First-principles data

PBEsol run on In3AlSb4 (space group Pmm2) finished: maximum zone-centre vibrational frequency of the computational cell = 299.4 cm^-1
PBEsol+D3 run on MgHgSe2 (space group P-4m2) (remark: doubtful: it relaxed to a cell whose proportions differ from the given one's by over 8%) finished: maximum zone-centre vibrational frequency of the computational cell = 312.9 cm^-1
SevenNet-0+D3(BJ) (machine-learned potential) run on F2H8NP (space group No. 216) finished: maximum zone-centre vibrational frequency of the computational cell = 2966 cm^-1
PBEsol run on MnTe (space group Cmc21), -2.4% biaxial strain in the (100) plane finished: maximum zone-centre vibrational frequency of the computational cell = 206.8 cm^-1, largest atomic spin magnetic moment = 4.091 μB, strain energy per atom = 5.146 meV atom⁻¹, avg. in-plane stress (+ = tension) = -1.145 GPa; vs expt.: unstrained MnTe (P63/mmc): ordered moment = 4.35 μB (single crystal, for Mn, single-crystal neutron diffraction at 90 K)
PBEsol run on O2SeY2 (space group No. 139) finished: maximum zone-centre vibrational frequency of the computational cell = 623.5 cm^-1
MACE-MPA-0 (machine-learned potential) run on Co2FeGe (space group No. 123) finished: maximum zone-centre vibrational frequency of the computational cell = 275.1 cm^-1
SevenNet-0 (machine-learned potential) run on Ca6GeO2Si (space group No. 44) finished: maximum zone-centre vibrational frequency of the computational cell = 322.9 cm^-1, ΔH_mix relative to Ca3SiO (Imma) and Ca3GeO (Imma) = -2.005 meV atom⁻¹
r²SCAN run on AsGa3Sb2 (space group No. 2) finished: maximum zone-centre vibrational frequency of the computational cell = 254.9 cm^-1, ΔH_mix relative to GaSb (R-3m) and GaAs (R-3m) = 9.166 meV atom⁻¹